DFT results

compound & symmetry & case & method & remark & ionization potential (IP) [eV] & experiment \\
\hline
ZnMgO2 & - & (110)-oriented slab, around 8 Å thick, {100} surface in the parent cubic setting & GGA-PBEsol & - & 4.57 & - \\
CuTlSe2 & I-42d & (110) surface, 4.1 Å film & PBE+D3(BJ) & - & 4.86 & - \\
SnGeS2Se2 & Pm, no. 6 & isolated sheet, number of layers: 2 & revPBE+D3(BJ) & doubtful & 5.58 & - \\
cuprous oxide (Cu2O) & Pn-3m, no. 224 & (111) face, 9.9 Å thick & HSE & - & 5.76 & ionisation energy = 5.54 eV (cuprite, simple cubic, (111) face, 300 K, photoemission with 6 eV laser light) \\
gallium(II) sulfide (GaS) & P63mc, no. 186 & isolated sheet, number of layers: 2 & r²SCAN+D3(BJ) & - & 6.21 & GaS (P63/mmc): ionisation energy = 6.5 eV (ultraviolet photoemission in ultrahigh vacuum) \\
Sb2SeTe2 & - & neutral tellurium-site vacancy in a sheet, cell size N_atoms = 35 & PBE+D3(BJ) & doubtful & 4.47 & - \\
karrooite (magnesium dititanate) & - & (001) face, 5.0 Å thick & LDA+U & - & 6.07 & - \\
zinc silicon nitride (ZnSiN2) & R3m, no. 160 & (11-20) face, 4.6 Å thick & GGA-PBE & - & 5.55 & - \\
tetragonal germanium dioxide(101) & - & 12.1 Å thick & GGA-PBEsol & - & 7.31 & - \\
wurtzite MgTe & P63mc & (11-20) surface, 4.6 Å film & GGA-PBE & - & 5.97 & - \\
BAlN2 & Pmn21 & (100) surface, 12.7 Å film & r²SCAN+rVV10 & - & 5.17 & - \\
ScTeCl & - & sheet, under +1% of biaxial strain in its plane & HSE & doubtful & 4.98 & - \\